First-principles data

ordered Mg0.5Cd0.5Cl in C2/m | rVV10 | wavenumber of the lowest-lying optical phonon at the Brillouin zone centre (negative if imaginary): 16.69 cm^-1
CaAu2SiS4 in I222 | PET-MAD-S 1.6 (machine-learned potential) | wavenumber of the lowest-lying optical phonon at the Brillouin zone centre (negative if imaginary): 32.69 cm^-1
KLaCl4 in P4/mmm, constrained to the KLaBr4 lattice | LDA+SOC | compression modulus: 15 GPa
ordered WSe1.2Te0.8 in P-3m1, constrained to the Pt5Se6Te4 lattice | r2SCAN+rVV10 | compression modulus: 68 GPa
Li3Sc3Pd2PtSi3 in Imm2 | HSE06 | theoretical electronic band gap: 1.06 eV
Pb2NbO4 in I4/mmm | PBEsol (remark: without LO-TO splitting) | highest Γ-point phonon frequency: 541 cm^-1
C7H3F2N in P21/m, at 2 GPa | rVV10 | cell volume per atom: 10.1 Å^3/atom [observed: C7H3F2N (P21/m) at ambient pressure: volume = 11.80 Å³/atom (172 K, diffraction)]
Hf2SnS5Se in P3m1, +1.5% biaxial strain in the (0001) plane | HSE06+D3 | theoretical smallest direct gap: 2.298 eV | harmonic average of the effective mass of holes over crystal directions: 0.335 m0 | E_strained − E_unstrained: 4.993 meV per atom | ⟨σ_∥⟩ (tension positive): 2.313 GPa